When Cu$_2$ReCl$_6$ (space group R-3) is calculated with rVV10 (remark: not the ground state), the V/N is 21.9 Å³ per atom.
When Sn3ZnO4 (space group R3m) (at 2 GPa) is calculated with rev-vdW-DF2, the V/N is 16.4 Å³ per atom.
When ZnMgO$_2$ (space group P3m1) is calculated with MACE-MPA-0 (machine-learned potential), the V/N is 12.3 Å³ per atom.
When SnZnCu$_2$O$_4$ (space group P-3m1) (biaxially strained by +1.5% in the (0001) plane) is calculated with rigid-ion Morse (force field), the V/N is 13.6 Å³ per atom.
When MnNaGe$_3$O$_8$ (space group P-1) is calculated with PBE+U, the V/N is 14.5 Å³ per atom.
We ran MACE-MPA-0 (machine-learned potential) on GaCu$_2$ScO$_4$ (space group P-3m1) (biaxially strained by +1.5% in the (0001) plane) and found that its V/N is 12.7 Å³ per atom.
When In (space group R-3m) is calculated with GGA-PBE, the V/N is 27.9 Å³ per atom. Measurements on In (I4/mmm) find a volume of 26.02 Å³/atom (diffraction).
We ran GGA-PBEsol on Au$_4$V (space group I4/m) (biaxially strained by +2.4% in the (110) plane) and found that its V/N is 16.9 Å³ per atom.
We ran PET-MAD-S 1.6 (machine-learned potential) on RbTe$_2$Se$_6$ (space group R-3m) (external pressure of 2 GPa) and found that its V/N is 32.4 Å³ per atom.
When Ta$_2$O$_5$ (space group Pbam) is calculated with LDA, the V/N is 16.3 Å³ per atom. As measured, Ta2O5 (Pmmm) has a volume of 12.73 Å³/atom (diffraction).
We ran vdW-DF-cx on SnTiSr$_2$O$_6$ (space group P4/mmm) (external pressure of 2.5 GPa) and found that its V/N is 12.6 Å³ per atom.
When In$_2$ScYN$_4$ (space group Cm) (biaxially strained by +2% in the (100) plane) is calculated with GGA-PBE, the V/N is 13.5 Å³ per atom.
We ran rigid-ion Morse (force field) on ilmenite-type SnMnO$_3$ and found that its V/N is 12.2 Å³ per atom. Measurements on it find a volume of 12.02 Å³/atom (diffraction).
When face-centered cubic Pt is calculated with PET-MAD-S 1.6 (machine-learned potential), the V/N is 15.4 Å³ per atom. Experiment gives it a volume of 15.09 Å³/atom (diffraction).
We ran PBE+D3(BJ) on PtSeTe (space group P3m1) and found that its V/N is 21.8 Å³ per atom.
When Al$_{12}$CuRu (space group Amm2) (external pressure of 5 GPa) is calculated with r²SCAN, the V/N is 14.9 Å³ per atom.
When BiPdCoAs (space group Pmm2) is calculated with SevenNet-l3i5 (machine-learned potential), the V/N is 18.4 Å³ per atom.
When Al$_2$Ni (space group P-3m1) (biaxially strained by +1.5% in the (0001) plane) is calculated with r²SCAN, the V/N is 13.7 Å³ per atom.
We ran GGA-PBEsol on ZnCd$_2$NiMg$_2$ (space group F222) (-1% uniaxial strain parallel to [100]) and found that its V/N is 17.4 Å³ per atom.
When LaSiGeTaO$_8$ (space group I-4m2) is calculated with GGA-PBE, the V/N is 12.6 Å³ per atom.
When AlGa$_2$As$_2$Sb (space group Cm) is calculated with LDA, the V/N is 24.0 Å³ per atom.
We ran Stillinger-Weber (force field) on Zn$_2$SSe (space group Cm) and found that its V/N is 21.4 Å³ per atom.
When MgSn2O5 (space group Cmcm) (+1% uniaxial strain along [010]) is calculated with MACE-MPA-0+D3(BJ) (machine-learned potential), the V/N is 13.2 Å³ per atom.
We ran GGA-PBE on NbNaO$_3$ (space group R3m) and found that its V/N is 12.8 Å³ per atom. Experiment gives NbNaO3 (Pbcm) a volume of 11.88 Å³/atom (diffraction).
We ran GGA-PBE on NaP (space group P4/mmm) and found that its V/N is 17.7 Å³ per atom. Measurements on NaP (P212121) find a volume of 21.60 Å³/atom (diffraction).
When HfZr2TiO8 (space group Pm) (-1.2% biaxial strain in the (001) plane) is calculated with GGA-PBEsol, the V/N is 11.0 Å³ per atom.
When ZrTe$_3$ (space group P2$_1$/m) is calculated with r2SCAN+D3(BJ), the V/N is 29.3 Å³ per atom. Measurements on it find a volume of 28.95 Å³/atom (293 K, diffraction).
When PdCo (space group C2/m) is calculated with r²SCAN, the V/N is 13.1 Å³ per atom.
When 14H-SiC (space group P3m1) is calculated with MACE-MPA-0 (machine-learned potential), the V/N is 10.6 Å³ per atom. Experimentally, SiC (P3m1) has a volume of 10.35 Å³/atom (diffraction).
We ran PET-OMat-S (machine-learned potential) on ZrSi$_3$C$_2$Ge$_2$ (space group R3m) and found that its V/N is 15.2 Å³ per atom.
We ran r²SCAN on Hf$_2$N$_2$Te (space group P-3m1) and found that its V/N is 16.2 Å³ per atom.
We ran GGA-PBEsol on GaInSe$_3$ (space group C2/m) and found that its V/N is 24.4 Å³ per atom.